Simulation summary

According to DFT (LDA), BiSb (F4̄3m, No. 216) has a V/N of 42.5 Å3/atom.
At the DFT-PBEsol level, MnFeGe₄ (I422, No. 97) (under biaxial strain of -1% in the (100) plane) shows a V/N of 13.7 Å3/atom.
According to PET-MAD-S 1.6+D3(BJ) (machine-learned potential), W₄S₇Te (Cm, No. 8) (uniaxial [100] strain of -0.8%) has a V/N of 19.0 Å3/atom.
According to r2SCAN+D3(BJ), Hf₃Zr₂S₃Se₇ (P3m1, No. 156) has a V/N of 24.5 Å3/atom.
At the MACE-MPA-0 (machine-learned potential) level, ZrHf₃O₈ (C2/m, No. 12) shows a V/N of 14.4 Å3/atom.
According to EAM (force field), Al (Fm3̄m, No. 225) has a V/N of 16.4 Å3/atom. In experiments on it, the volume is 16.60 Å³/atom (diffraction).
According to PBE+U, CuCoF₃ (R3̄c, No. 167) has a V/N of 12.1 Å3/atom.
At the SevenNet-l3i5 (machine-learned potential) level, LaRu₃GeSi (P6/mmm, No. 191) shows a V/N of 17.4 Å3/atom.
According to DFT-PBE, Al₂GaNP₂ (P3m1, No. 156) (1.5 GPa) has a V/N of 17.4 Å3/atom.
At the PBE+D3(BJ) level, HfSe₂ (Pa3̄, No. 205) (2 GPa) shows a V/N of 22.8 Å3/atom.
According to Stillinger-Weber (force field), Zn2SSe (R3m) (at 3 GPa) has a V/N of 20.7 Å3/atom.
At the PET-OMat-S (machine-learned potential) level, CoCu (P4/nmm, No. 129) shows a V/N of 11.3 Å3/atom.
At the DFT (r2SCAN) level, GeHf₃O₈ (C2/m, No. 12) shows a V/N of 11.7 Å3/atom.
At the DFT-PBEsol level, In₂Sc₃N₅ (R3̄m, No. 166) shows a V/N of 11.7 Å3/atom.
At the DFT-PBE level, RbAgO (I4/mmm) (-1.5% biaxial strain in the (001) plane) shows a V/N of 25.2 Å3/atom. Experiment gives unstrained RbAgO (I4/mmm) a volume of 23.74 Å³/atom (diffraction).
According to rigid-ion Morse (force field), BaSr₂Zr₃O₉ (P3̄m1, No. 164) has a V/N of 14.5 Å3/atom.